First-principles data

NbFe3 in Pm-3m by DFT-PBEsol -> a 3.621 Å, D_calc 9.112 g/cm3, ⟨dNN⟩ 2.560 Å, average bond length from Nb to its 12 closest atoms 2.560 Å
Sr2FeO3Br in P4/nmm by r2SCAN+D3(BJ) -> a 3.941 Å, lattice parameter c 15.11 Å, D_calc 5.080 g/cm3, ⟨dNN⟩ 2.269 Å, mean interlayer spacing ⟨d⟩ 15.11 Å [experiment: a = 3.931, c = 15.152 Å (diffraction)]
Ni2AuSn4 in R-3m, #166, Pd_{Au}, 1 of 4 replaced by DFT (r2SCAN) -> a 4.214 Å, lattice parameter c 26.67 Å, ⟨d⟩ from the doped site to its 8 NNs 2.753 Å, ΔV/V (per-atom volumes) -0.823 %
Hf2PtNiSi2 in R3m, #160, Ag_{Pt}, 1 of 4 replaced by DFT (r2SCAN) -> a 4.188 Å, lattice parameter c 20.57 Å, ⟨d⟩ from the doped site to its 8 NNs 2.639 Å, ΔV/V (per-atom volumes) 0.333 %
NaNb3O8 in Pmmn, #59 by DFT (r2SCAN) -> a 3.781 Å, lattice parameter b 8.802 Å, lattice parameter c 10.25 Å [experiment: a = 3.784, b = 8.771, c = 10.16 Å (diffraction, on the paper's own axes)]
Li4SrBi2 in R-3m, #166 by DFT-PBEsol -> a 4.773 Å, lattice parameter c 25.37 Å, D_calc 5.308 g/cm3, ⟨dNN⟩ 2.900 Å, separation of the closest pair of atoms 2.776 Å
TiMoSe3Te in P3m1, #156, S_{Se} (site 2 of 3), 1 of 12 replaced by r2SCAN+rVV10 -> a 3.446 Å, lattice parameter c 13.08 Å, ⟨d⟩ from the doped site to its 3 NNs 2.421 Å, ΔV/V (per-atom volumes) -0.766 %
Gd2Mo3O12 in P-42_1m, #113, Ta_{Mo} (site 1 of 2), 1 of 6 replaced by DFT-PBEsol -> a 7.416 Å, lattice parameter c 10.71 Å, ⟨d⟩ from the doped site to its 4 NNs 1.845 Å, ΔV/V (per-atom volumes) 0.795 %
ordered NbAs0.5P0.5 in C2, #5, Zr_{Nb} (site 3 of 5), 1 of 16 replaced by DFT (r2SCAN) -> a 10.76 Å, lattice parameter b 11.67 Å, lattice parameter c 4.823 Å, ⟨d⟩ from the doped site to its 6 NNs 2.641 Å, ΔV/V (per-atom volumes) 1.058 %
NiSn, (11-20)-oriented film, around 14 Å in thickness by DFT-PBEsol -> a 5.014 Å, lattice parameter b 6.804 Å, ⟨dNN⟩ 2.534 Å, thickness between the outermost atoms 11.73 Å
Mg3Zn3S4Se2 in P3m1, #156, P_{S} (site 3 of 4), 6.25% P-doped by DFT (r2SCAN) -> a 3.967 Å, lattice parameter c 19.61 Å, ⟨d⟩ from the doped site to its 4 NNs 2.372 Å, ΔV/V (per-atom volumes) 0.192 %
Hf2CrSi2 in P4/mbm, #127 by DFT-PBEsol -> a 6.416 Å, lattice parameter c 3.802 Å
NbTi2SiC4 in P3m1, #156, N_{C} (next to 3 Si and 1 Ti), 1 of 16 replaced by DFT (r2SCAN) -> a 3.258 Å, lattice parameter c 10.94 Å, ⟨d⟩ from the doped site to its 4 NNs 2.017 Å, ΔV/V (per-atom volumes) -0.575 %
Pd13Te3 in Fd-3m, #227, Pb_{Pd} (next to 10 Pd and 4 Te), 1 of 26 replaced by DFT (r2SCAN) -> a 12.92 Å, ⟨d⟩ from the doped site to its 14 NNs 3.036 Å, ΔV/V (per-atom volumes) 3.092 %
Ca2Mg3Y in P4/mmm, Zn substituting for Mg (14-fold site), 1 in 12 by DFT (r2SCAN) -> a 3.844 Å, lattice parameter c 11.99 Å, ⟨d⟩ from the doped site to its 14 NNs 3.521 Å, ΔV/V (per-atom volumes) -1.869 %
MnFe2Ni2 in P4/mmm, #123, Cr_{Fe} (next to 4 Fe, 4 Mn and 4 Ni), 25% Cr-doped by DFT (r2SCAN) (remark: doubtful) -> a 2.560 Å, lattice parameter c 17.83 Å, ⟨d⟩ from the doped site to its 12 NNs 2.569 Å, ΔV/V (per-atom volumes) -1.049 %
2H-ZnS, Cr_{Zn}, 1 of 18 replaced by DFT (r2SCAN) -> a 3.806 Å, lattice parameter c 6.275 Å, ⟨d⟩ from the doped site to its 4 NNs 2.387 Å, ΔV/V (per-atom volumes) 0.476 %
Mg4Zn3O7 in R3m, #160, N_{O} (site 5 of 7), 4.76% N-doped by DFT (r2SCAN) -> a 2.997 Å, lattice parameter c 51.42 Å, ⟨d⟩ from the doped site to its 6 NNs 2.127 Å, ΔV/V (per-atom volumes) 0.403 %
1T-NbS2 in P-3m1, C substituting for S, 12.5% C by r2SCAN+rVV10 -> a 3.389 Å, lattice parameter c 5.829 Å, ⟨d⟩ from the doped site to its 3 NNs 2.029 Å, ΔV/V (per-atom volumes) -0.726 %
Sr3Pt in P312, #149, Au_{Pt}, 1 of 6 replaced by DFT (r2SCAN) -> a 7.473 Å, lattice parameter c 7.119 Å, ⟨d⟩ from the doped site to its 6 NNs 3.114 Å, ΔV/V (per-atom volumes) 1.270 %
MgIr2O6 in P4_2/mnm, #136 by DFT (r2SCAN) -> a 4.520 Å, lattice parameter c 9.276 Å, D_calc 8.845 g/cm3, ⟨dNN⟩ 1.940 Å, separation of the closest pair of atoms 1.921 Å
NiCu7Zn4 in P-1, #2 by DFT (r2SCAN) -> a 4.486 Å, lattice parameter b 5.095 Å, lattice parameter c 6.789 Å
Li2Ba2ZrS5 in C2/m, #12, Pt_{Li}, 1 of 6 replaced by DFT (r2SCAN) -> a 13.77 Å, lattice parameter b 3.995 Å, lattice parameter c 9.582 Å, ⟨d⟩ from the doped site to its 4 NNs 2.406 Å, ΔV/V (per-atom volumes) -0.527 %
In4NPAs2 in Pmm2, #25 by DFT (r2SCAN) -> a 4.080 Å, lattice parameter b 8.240 Å, lattice parameter c 5.721 Å